Simulation summary

tetragonal BiNi6V (P4/mmm, no. 123) (biaxially strained by -2% in the (001) plane) was studied in r2SCAN, where its average volume per atom equals 12.1 Å³ per atom.
tetragonal BaSe3 (P4/mbm, no. 127) was studied in optB86b-vdW, where its formation energy per atom equals -1.09 eV atom⁻¹.
Within mBEEF, orthorhombic AuW (Cmme, no. 67) is found to have a formation energy per atom of 0.22 eV atom⁻¹.
cubic PdFe4Hf (F-43m, no. 216) (+2.25% [110]/[001] shear strain) was studied in PBEsol, where its electronic DOS in a window of about ±0.2 eV centered on the Fermi energy equals 0.975 states/eV per atom, its spin polarization near EF equals -19.26 %, its largest on-site spin moment equals 2.014 μ_B, its energy difference ΔE with respect to the unstrained lattice equals 2.222 meV per atom and its shear stress equals 2.499 GPa.
Mg2V2O7 (P-1) (-2% biaxial strain in the (010) plane) was studied in r2SCAN, where its static k value equals 11.3. As measured, unstrained Mg2V2O7 (P-1) has a static permittivity of 10.5 (polycrystal, microwave dielectric measurement).
triclinic InB4PSb3As (P1, no. 1) was studied in GW (G0W0@HSE06), where its calculated band-gap energy equals 1.36 eV.
monoclinic ordered Mg0.25Cd0.25Zn0.5Te0.5S0.5 (Cm, no. 8) was studied in r2SCAN, where its highest zone-center phonon frequency of the computed cell equals 341.0 cm-1 and its mixing energy relative to MgCdZn2S4 and MgCdZn2Te4 in the Cm structure equals 57.10 meV per atom.
Within PBEsol, A15 AuTi3 is found to have a VRH Poisson's ratio of 0.277, a longitudinal sound speed in the polycrystalline material of 5.421 km s⁻¹, a transverse acoustic velocity vT in polycrystalline form of 3.010 km s⁻¹ and a θD from the mean sound velocity of 396.1 K.
trigonal NbNiTe (P3m1, no. 156) (in the NiSbTe lattice) was studied in HSE06, where its net magnetic moment μ equals 0.33 μB per atom.
Within PBEsol, half-Heusler SnPdHf (biaxially strained by -2.4% in the (111) plane) is found to have a calculated minimum direct energy gap of 1.115 eV.
Within HSE06+BSE, AgZnAsO4 (I-4) (+1.5% biaxial strain in the (001) plane) is found to have an electron–hole binding energy of the lowest direct excitonic state of 0.619 eV, an energy of the first bright exciton of 2.779 eV and a real part of the complex refractive index at 589 nm with excitonic effects of 1.947.
trigonal Rh2Al3 (P-3m1, no. 164) was studied in AM05, where its formation energy per atom equals -0.76 eV atom⁻¹.
CuSn (P6/mmm) was studied in TM, where its electronic DOS in a window of about ±0.2 eV centered on the Fermi energy equals 0.388 states/eV per atom.
Within r2SCAN+SOC, orthorhombic BiAl6Ba2Sb (Amm2, no. 38) (remark: doubtful: it includes the strain energy of another functional's geometry) is found to have a formation energy per atom of -0.27 eV atom⁻¹.
Zn2OCl2 (P-3m1) was studied in HSE06+D3, where its calculated minimum direct energy gap equals 3.371 eV.
tetragonal ZnGeN2 (I-42d, no. 122) (biaxially strained by +1% in the (001) plane) was studied in PBEsol on HSE06 bands with spin–orbit coupling, where its mean mobility of electrons over crystal directions at room temperature equals 1084 cm²/Vs, its mean electron mobility in the plane of strain at room temperature equals 1052 cm²/Vs, its electron mobility μ⊥ (perpendicular to the strained plane, T = 300 K) equals 1148 cm²/Vs, its μh (300 K, directional average) equals 111.4 cm²/Vs, its μh (strain-plane average, 300 K) equals 82.55 cm²/Vs and its hole mobility μh normal to the plane of strain at room temperature equals 169.2 cm²/Vs. Experiment gives ZnGeN2 (alloy, P63mc) an electron mobility of 17 cm²/(V s) (film, 295 K, Hall mobility, Hall effect).
Sr3Zn3BiAs2H3 (R3) was studied in PET-OMAD-S (machine-learned potential), where its Hill shear modulus equals 31.34 GPa, its VRH Young's modulus equals 77.22 GPa, its highest zone-center phonon frequency of the computed cell equals 1212 cm-1, its mixing energy relative to SrZnBiH and SrZnAsH in the P3m1 structure equals 9.984 meV per atom, its VRH Poisson's ratio equals 0.232 and its longitudinal sound speed in the polycrystalline material equals 3.901 km s⁻¹.
Within HSE06, triclinic ordered CaZn1.5Cd0.5Se2Te (P1, no. 1) is found to have a calculated band-gap energy of 2.16 eV.
Nb5Mo3 (Pmm2) was studied in PBEsol (remark: without LO-TO splitting), where its highest optical phonon frequency at Γ equals 260 cm-1.
Within HSE06, Heusler InAu2Y (Fm-3m, no. 225) is found to have an electronic DOS in a window of about ±0.2 eV centered on the Fermi energy of 0.342 states/eV per atom and an average Fermi velocity of 9.610 10⁵ m/s.
monoclinic ordered BeSiAs0.5P1.5 (C2, no. 5) was studied in LDA, where its CBM effective mass equals 0.32 m_e.
LiNaO (P4/nmm) was studied in G0W0+BSE, where its real part of the complex refractive index at 589 nm with excitonic effects equals 1.863.
orthorhombic FeCoB2 (Amm2, no. 38) was studied in PBEsol, where its electronic DOS in a window of about ±0.2 eV centered on the Fermi energy equals 0.686 states/eV per atom, its average Fermi velocity equals 1.954 10⁵ m/s, its spin polarization near EF equals -26.30 %, its Hill shear modulus equals 143.4 GPa, its VRH Young's modulus equals 373.4 GPa and its largest on-site spin moment equals 0.788 μ_B.
rhombohedral Zn3RhCa2 (R-3m, no. 166) was studied in PET-MAD-S 1.6 (machine-learned potential), where its Hill shear modulus equals 24.87 GPa, its VRH Young's modulus equals 66.73 GPa, its elastic stiffness constant C11 equals 93.40 GPa, its elastic stiffness constant C12 equals 53.93 GPa, its elastic stiffness constant C13 equals 54.34 GPa and its elastic stiffness constant C33 equals 127.2 GPa.